Simulation summary

DFT-PBEsol predicts that HgLuV in #42 (-1% biaxial strain in the (010) plane) has a magnetization M of 0.0 μB per atom. DFT-PBEsol predicts that GaN$_{3}$Sc$_{2}$ in #12 has a conduction-band effective mass of 0.31 m_e. rigid-ion Morse (force field) predicts that ZrTi3O8 in Cm (+3% biaxial strain in the (010) plane) has an average volume per atom of 13 Å^3/atom. PET-OMat-S (machine-learned potential) gives BiInNi$_{2}$ in #31 an average volume per atom of 18 Å^3/atom. PBE+D3(BJ) predicts that AlBNSb in #160 has an elastic tensor component C$_{33}$ of 261.5 GPa, an elastic tensor component C$_{44}$ of 40.75 GPa, a Voigt-Reuss-Hill Poisson ratio ν$_{VRH}$ of 0.272, a polycrystalline longitudinal sound velocity of 6.240 km s⁻¹, an isotropic aggregate V$_{S}$ of 3.491 km s⁻¹ and a Debye temperature (elastic) of 474.6 K. rev-vdW-DF2 predicts that Cl$_{5}$Re$_{2}$Se$_{4}$ in #1 has a conduction-band effective mass of 2.56 m_e. DFT-PBEsol gives wurtzite CdTe in #186 an elastic tensor component C$_{33}$ of 71.24 GPa, an elastic tensor component C$_{44}$ of 11.80 GPa, a Voigt-Reuss-Hill Poisson ratio ν$_{VRH}$ of 0.351, a polycrystalline longitudinal sound velocity of 3.217 km s⁻¹, an isotropic aggregate V$_{S}$ of 1.540 km s⁻¹ and a Debye temperature (elastic) of 158.8 K. Measurements on CdTe (F-43m) find a longitudinal speed of sound of 3.08 km/s. Measurements on CdTe (cubic, F-43m) find a Debye temperature of 162 K (300 K). Measurements on CdTe (zincblende, F-43m) find a Poisson's ratio of 0.41 and a transverse speed of sound of 1.7 km/s (300 K). LAK gives Cd$_{4}$Mg$_{3}$SeTe$_{6}$ in #8 (-2% biaxial strain in the (001) plane) a calculated smallest valence-to-conduction band gap at the same k-point of 2.030 eV. DFT-PBE predicts that body-centered cubic Ta has a N(E) within ~0.2 eV of E$_{F}$ of 1.305 states/eV per atom, an average band velocity magnitude at E$_{F}$ of 6.114 10⁵ m/s, an orientationally averaged unscreened plasma frequency of 9.053 eV and a bulk resistivity × MFP, directional mean of 4.142 10⁻¹⁶ Ω m². In the lab, Ta (Im-3m) shows a plasma energy of 7.2 eV (295 K, Drude fit). DFT-PBE gives ordered K$_{0.5}$Na$_{0.5}$Cl in #164 (+0.75% biaxial strain in the (0001) plane) a calculated bandgap energy of 4.9 eV. HSEsol gives an ultrathin sheet of Bi$_{2}$S$_{3}$ a calculated smallest valence-to-conduction band gap at the same k-point of 1.991 eV. DFT (LDA) predicts that ordered Ga$_{0.5}$Al$_{0.5}$Sb$_{0.25}$P$_{0.25}$As$_{0.5}$ in #39 has a hole eff. mass (directional harmonic avg.) of 0.152 m_e.